With r2SCAN meta-GGA, we obtain for InNi3S2Sn (space group #166) ((0001) biaxial strain, ε = +0.75%) an electronic density of states near the Fermi level (within about 0.2 eV) of 0.449 states/eV per atom, a strain energy of 0.847 meV per atom and an average in-plane stress (σ_xx + σ_yy)/2 (tensile > 0) of 1.085 GPa.

With DFT (PBEsol), we obtain for Au8Fe3 (space group #12) (ferromagnetic (010) planes stacked antiferromagnetically) an electronic density of states near the Fermi level (within about 0.4 eV) of 0.886 states/eV per atom, a largest atomic spin magnetic moment of 3.179 Bohr magnetons and an energy relative to the ferromagnetically initialized state of 95.86 meV per Fe atom.

Calculations on PtSn4 (space group #68) (uniaxial [100] strain of +1%) with rVV10 yield an electronic density of states near the Fermi level (within about 0.2 eV) of 0.321 states/eV per atom.

With TM, we obtain for AlCo3Ti2 (space group #123) ((001) biaxial strain, ε = -1.5%) an electronic density of states near the Fermi level (within about 0.2 eV) of 0.482 states/eV per atom, a spin polarization near the Fermi level of 68.74 % and a largest atomic spin magnetic moment of 1.031 Bohr magnetons.

With mBEEF, we obtain for chalcopyrite AgGaS2 a strong-absorption onset (α = 10 μm⁻¹) of 2.980 eV, a reflectance R at λ = 589 nm of 20.94 %, a real part of the complex refractive index at 589 nm of 2.679, an extinction coefficient k at 589 nm of 0.142, a real part of the complex refractive index at 193 nm of 2.404 and an extinction coefficient k at 193 nm of 1.525. When it is measured, the refractive index is 2.4 (chalcopyrite).

With DFT (PBEsol), we obtain for Cu3Se4V (space group #44) a density of 5.804 g/cm3, a mean nearest-neighbour distance of 2.354 Å, a lattice parameter along the a axis of 7.521 Å, a lattice constant b of 7.796 Å, a unit cell dimension c of 10.88 Å and an average first-shell bond length around the Cu site of 2.519 Å.

With r2SCAN meta-GGA, we obtain for As2BaCa2OSr (space group #107) a direction-averaged hole mass m_h (harmonic mean) of 0.324 m_e.

With HSE06 hybrid DFT, we obtain for Cu3O8P2 (space group #2) (remark: not the ground state) an atomic volume of 11 A^3/atom. Experiment gives Cu3O8P2 (P-1) a volume of 10.82 Å³/atom (diffraction).

With MACE-MPA-0 (machine-learned potential), we obtain for BaFePtO6 (space group P-31c) an atomic volume of 15 A^3/atom.

Calculations on β-Pt2Si (sheared by +4.5% between the [1-100] and [11-20] axes) with HSE06 hybrid DFT yield a theoretical band gap of 0.0 eV.

Calculations on FeGaO6Zn3 (space group #160) (lattice parameters set to Zn3InFeO6 values) with DFT-LDA yield a net spin moment of 0.2 μ_B/atom.

With r2SCAN+D4, we obtain for C5H5FBrN (space group #11) a lowest optical phonon frequency at Γ (imaginary shown as negative) of 38.71 cm-1, an average ε_∞ of 2.828 and a polarization-averaged long-wavelength refractive index of 1.682.